{"compound": "Na2CaHfTe4", "space_group": "P2/m", "system": "-1% biaxial strain in the (010) plane", "method": "PBEsol", "average volume per atom [Å³/atom]": 29.2}
{"compound": "post-perovskite magnesium metasilicate", "lab value": "MgSiO3 (Pbca): volume 10.42 Å³/atom (diffraction)", "method": "vdW-DF", "average volume per atom [Å³/atom]": 8.6}
{"compound": "C16H28N2O2Hg", "space_group": "C2", "method": "rVV10", "average volume per atom [Å³/atom]": 8.7}
{"compound": "TiNb5NiPt", "space_group": "Pmm2", "method": "SevenNet-0 (machine-learned potential)", "average volume per atom [Å³/atom]": 17.1}